DFT results

Task: estimate the DFT-r2SCAN result for Ba₂CoIrGa₆ (#166).
Answer: Ba 5p electron count per atom (filled states) 5.9, barycentre of the filled part of the Ba 5p band referenced to the Fermi energy -13.85 eV, Co 3d electron count per atom (filled states) 8.0, barycentre of the filled part of the Co 3d band referenced to the Fermi energy -1.91 eV, Ir 5d electron count per atom (filled states) 8.1 and barycentre of the filled part of the Ir 5d band referenced to the Fermi energy -3.35 eV

Q: What does DFT-r2SCAN give for Sc₆AlAs₂Se₃ (#12)?
A: The DOS at the Fermi level is 0.30 per eV per atom.

Task: estimate the r2SCAN+rVV10 result for LiUBr₆ (#15).
Answer: mean atomic volume 31.0 Å3/atom

Task: estimate the r2SCAN+rVV10 result for C₈H₂₀Cl₃NPd (#12).
Answer: distance to the convex hull 72 meV atom⁻¹, cohesion energy 3.96 eV atom⁻¹ and crystallographic density Dx 1.73 g/cc

Task: estimate the DFT-r2SCAN result for ordered Ba₀.₅Sr₀.₅MgF₄ (#82).
Answer: rate of change of the band gap with pressure 67.2 meV/GPa, theoretical dE_g/d ln V -4.08 eV, theoretical logarithmic volume derivative of the minimum direct bandgap -4.54 eV and K 60.6 GPa

Task: estimate the DFT-r2SCAN result for Ba₂PaO₃N (#71).
Answer: electron effective mass along a 0.51 m_0, electron effective mass along b 0.58 m_0 and me*[001] 0.72 m_0

Task: estimate the DFT-r2SCAN result for BaSr₂Sn₆ (#191).
Answer: ε″ (interband, 0.5 eV) 31, ε″ (interband, 0.75 eV) 53, ε″ (interband, 1 eV) 24, ε″ (interband, 1.25 eV) 16, ε″ (interband, 1.5 eV) 18 and ε″ (interband, 2 eV) 18

Q: What does DFT-r2SCAN give for Y3Ir5B2 (P4/mbm)?
A: The ε″ (interband, 0.5 eV) is 30, the ε″ (interband, 0.75 eV) is 28, the ε″ (interband, 1 eV) is 48, the ε″ (interband, 1.25 eV) is 40, the ε″ (interband, 1.5 eV) is 30 and the ε″ (interband, 2 eV) is 23.

Task: estimate the r2SCAN+rVV10 result for HfS₃ (#63).
Answer: hole effective mass along [001] 0.76 m_0, hole eff. mass (a direction) 1.2 m_0 and hole eff. mass (b direction) 4.4 m_0

Task: estimate the DFT-r2SCAN result for Rb3YNb2O8 (P-3m1).
Answer: electron effective mass 1.10 m_0

Task: estimate the DFT-r2SCAN result for MnPd₉Ag₂ (#123).
Answer: DOS at the Fermi level 0.85 per eV per atom

Q: What does DFT-HSE06 give for CuCrS2 (P3m1)?
A: The theoretical band gap is 1.43 eV.
In experiments on CuCrS2 (R3m), the band gap is 0.83 eV (nanostructure, UV-vis-NIR absorption).